[DFT-r2SCAN] V2IrGa [Immm, No. 71]: average volume per atom = 13.7 A^3/atom
[r2SCAN+rVV10] Pr2Nd2NBr2Cl3 [C2/m, No. 12]: average volume per atom = 26.1 A^3/atom
[r2SCAN+U] nickel(III) phosphate (NiPO4) [C2, No. 5]: average volume per atom = 12.4 A^3/atom
[DFT-r2SCAN] ScRh4In3 [I4/mmm]: average volume per atom = 16.4 A^3/atom
[DFT-r2SCAN] Na2Zn(PO4)(OH) [P21/c]: average volume per atom = 11.7 A^3/atom; vs experimental value: volume = 11.90 Å³/atom (298 K, diffraction)
[DFT-r2SCAN] Sr2Ag2In [C2/m]: average volume per atom = 29.6 A^3/atom
[r2SCAN+rVV10] C5H6O2 [P212121]: average volume per atom = 8.3 A^3/atom; vs experimental value: volume = 9.19 Å³/atom (163 K, diffraction)
[r2SCAN+rVV10] Cs2CaPuCl6 [Fm-3m]: average volume per atom = 32.9 A^3/atom
[DFT-r2SCAN] AcPd4Al [Cmmm, No. 65]: average volume per atom = 18.8 A^3/atom
[DFT-r2SCAN] L12 CrPd3: average volume per atom = 14.7 A^3/atom
[DFT-r2SCAN] Hf4NiRu3 [Pmmm, No. 47]: average volume per atom = 16.7 A^3/atom
[DFT-r2SCAN] Sc2Mg7 [P-31m, No. 162]: average volume per atom = 23.3 A^3/atom